DFT results

When orthorhombic Sr2HfTiO6 (#38) (biaxially strained by -2.4% in the (010) plane) is calculated with GGA-PBEsol, the first-shell Sr bond distance (max.) is 3.006 angstrom and the out-of-plane strain normal to (010) is 1.683 %.
When tetragonal RbZnScN2 (#115) is calculated with MACE-MPA-0 (machine-learned potential), the G_VRH is 20.84 GPa, the Young's modulus (Voigt–Reuss–Hill average) is 54.76 GPa, the elastic stiffness c11 is 96.42 GPa, the elastic stiffness c12 is 62.49 GPa, the elastic stiffness c13 is 12.12 GPa and the elastic stiffness c33 is 86.99 GPa.
We ran LAK on Ta5NbSb2 (P-4m2) (-1% biaxial strain in the (001) plane) and found that its DOS within ~0.2 eV of EF is 0.326 states/eV per atom, its strain energy is 5.265 meV per atom and its direction-averaged in-plane stress σip (positive for tension) is -4.424 GPa.
We ran GGA-PBEsol on cubic perovskite GeTiO3 (remark: doubtful) and found that its CBM effective mass is 0.27 m₀.
We ran LDA on a sheet of BiSbSe3 (+2% biaxial strain in its plane) and found that its valence band maximum below the vacuum level is 5.8 eV.
We ran HSE06@PBE on cubic K2AgInCl6 (#225) and found that its calculated minimum vertical band gap is 2.225 eV.
We ran GGA-PBEsol on monoclinic ZrTi6PtSi8 (#6) (P = 5 GPa) and found that its mean atomic volume is 14 Å3/atom.
We ran r²SCAN on simple cubic Bi (Pm-3m) and found that its mean atomic volume is 34 Å3/atom. In experiments on Bi (R-3m), the volume is 35.38 Å³/atom (diffraction).
We ran GGA-PBEsol on delta′-niobium nitride (remark: without LO-TO splitting) and found that its highest-frequency Γ mode without LO–TO splitting is 662 1/cm.
We ran PBE+D3(BJ) on orthorhombic InGaPSb (#25) and found that its θD from elastic constants is 263.6 K.
We ran GGA-PBEsol on orthorhombic MgCdSSe (#25) (biaxially strained by -1% in the (001) plane) and found that its static relative permittivity is 8.
When orthorhombic Ru7Co (#38) (+1% [001] uniaxial strain) is calculated with GGA-PBEsol, the DOS within ~0.2 eV of EF is 0.952 states/eV per atom, the strain energy is 1.832 meV per atom and the longitudinal stress in uniaxial tension (+) or compression (−) is 4.669 GPa.